DFT results

With HSE06 hybrid DFT, we obtain for LaAlS3 (R-3c) (+3% uniaxial strain along [1-100], other dimensions held) (remark: doubtful: the cells may differ in a second way, such as a distortion that only some of them made, so their differences needn't come from the stated change) a calculated minimum direct band gap of 2.143 eV.
Measurements on TiMnO3 (R3c) at ambient pressure find an ordered moment of 3.9 μB (for Mn, 2 K, neutron diffraction). Calculations on TiMnO3 (R3c) (at 5 GPa) with HSE06 hybrid DFT yield a calculated minimum direct band gap of 3.066 eV and a largest local spin magnetic moment μ_spin of 4.107 Bohr magnetons.
Calculations on delafossite YCuO2 (R-3m) with GAM yield a calculated minimum direct band gap of 3.022 eV.
In the lab, LuVO4 (I41/amd) shows a band gap of 3.87 eV (luminescence excitation spectra). Calculations on scheelite-type LuVO4 with SG4 yield a calculated minimum direct band gap of 2.523 eV.
Calculations on Cd1 Cu2 Sn1 Te4 (I-42m, tetragonal) ((110)-plane biaxial strain: +1.2%) with B3PW91 yield a calculated minimum direct band gap of 0.818 eV.
With HISS, we obtain for Al1 Ga4 N1 P4 (R3m, rhombohedral) ((0001)-plane biaxial strain: -3%) a calculated minimum direct band gap of 1.211 eV.
In experiments on Cd1 O1 (Fm-3m), the smallest direct gap is 2.26 eV (polycrystal, optical, degenerate n-type, annealed at 900 C, Burstein-shifted, photocurrent spectroscopy). With AK13, we obtain for Cd1 O1 (R3m, rhombohedral) a calculated minimum direct band gap of 1.061 eV.
With WC, we obtain for Ca1 F6 Li1 Lu1 (P3, trigonal) a calculated minimum direct band gap of 7.965 eV.
Calculations on Al2 In2 N7 Sc3 (R3m, rhombohedral) with r2SCANh+SOC yield a calculated minimum direct band gap of 2.516 eV.
Calculations on ordered Pb2MgSe2.5Te0.5 (P-3m1, trigonal) (in the Pb4Cd2Se5Te lattice) with HSE06 hybrid DFT yield a calculated minimum direct band gap of 0.920 eV, a G_VRH of 26.70 GPa, a polycrystalline Young's modulus (Hill) of 67.48 GPa, a C11 of 77.27 GPa, a C12 of 30.77 GPa and a C13 of 33.22 GPa.
With HSE06+D3(BJ), we obtain for C4H5N3O2 (P1, triclinic) (at a pressure of 6 GPa) a calculated minimum direct band gap of 3.104 eV.
Calculations on O3 S1 (P2_1/c, monoclinic) (applied [001]–[010] shear of +2.25%) with HSE06+D3(BJ) yield a calculated minimum direct band gap of 7.596 eV and a median of the optical transition energies of 13.17 eV.
Calculations on ordered Sn0.5Ge0.5Si2N4 (Pm, monoclinic) (+1% [100] uniaxial strain, lateral dimensions fixed) with HSE06@PBE yield a calculated minimum direct band gap of 4.268 eV.
Calculations on O8 Pb1 Sb2 Sn1 (C2/m, monoclinic) with B3PW91 yield a calculated minimum direct band gap of 3.409 eV.
With SCAN, we obtain for ordered Hg0.2Zn0.8Te (R3m, rhombohedral) (uniaxial strain ε = -1% along [0001]) a calculated minimum direct band gap of 0.569 eV.
With CAM-B3LYP, we obtain for Ba1 La1 N1 S1 (Pca2_1, orthorhombic) a calculated minimum direct band gap of 5.128 eV.
With HSE06 hybrid DFT, we obtain for In2 O6 Sn1 Zn1 (R3, rhombohedral) a calculated minimum direct band gap of 3.031 eV and a median of the optical transition energies of 10.39 eV.
With revPBE0, we obtain for ordered Zn0.75Hg0.25S0.75Te0.125Se0.125 (Imm2, orthorhombic) a calculated minimum direct band gap of 2.398 eV.
Calculations on C11H15AuCl2N2O2 (P1, triclinic) with HSE06+D3(BJ) yield a calculated minimum direct band gap of 2.787 eV and a hole eff. mass (directional harmonic avg.) of 4.042 m_e.
Calculations on C4H20B4Cl2N2O6 (P-1, triclinic) (at a pressure of 3 GPa) with HSE06+D3 yield a calculated minimum direct band gap of 5.334 eV.
Calculations on Ba3Sr2PbO6 (C2) with DD-RSH-CAM yield a calculated minimum direct band gap of 4.622 eV.
Calculations on Al5 Sb3 Te3 (Pmm2, orthorhombic) with TASK yield a calculated minimum direct band gap of 1.987 eV.
Calculations on C4H8N2O2Se (P-1, triclinic) (uniaxial strain ε = +3% along [010]) with HSE06+D3 yield a calculated minimum direct band gap of 3.561 eV and a uniaxial stress (tension positive) of 0.236 GPa.
Calculations on Bi1 La1 O6 Zn2 (R-3, rhombohedral) with HSE06 hybrid DFT yield a calculated minimum direct band gap of 3.477 eV.
With HSE06+D3(BJ), we obtain for F3 P1 (P6_3, hexagonal) (at a pressure of 4 GPa) a calculated minimum direct band gap of 7.518 eV.
Calculations on Hf1 S4 Se6 Sn4 (P3m1, trigonal) ((0001)-plane biaxial strain: +2%) with evGW@r2SCAN yield a calculated minimum direct band gap of 1.926 eV and a median of the optical transition energies of 5.567 eV.
With B3LYP, we obtain for Ca1 Se3 Sn2 (P-3m1, trigonal) a calculated minimum direct band gap of 1.387 eV and a median of the optical transition energies of 4.193 eV.
Calculations on LaFCl2 (P63/mmc) with HSE06+D3 yield a calculated minimum direct band gap of 6.037 eV.
Calculations on Hg5 Pb1 S3 Se3 (P3m1, trigonal) with HSEsol yield a calculated minimum direct band gap of 0.439 eV.
With B3LYP, we obtain for La4SnPbO10 (P2/m) (+4.5% uniaxial strain along [010]) a calculated minimum direct band gap of 2.875 eV.
With HSE06 hybrid DFT, we obtain for ordered In0.5Ga0.5BAs2 (Cm, monoclinic) a calculated minimum direct band gap of 0.892 eV and a median of the optical transition energies of 4.800 eV.
With HSE06 hybrid DFT, we obtain for C5 Fe1 S5 (C2/c, monoclinic) a calculated minimum direct band gap of 2.897 eV and a hole eff. mass (directional harmonic avg.) of 1.982 m_e.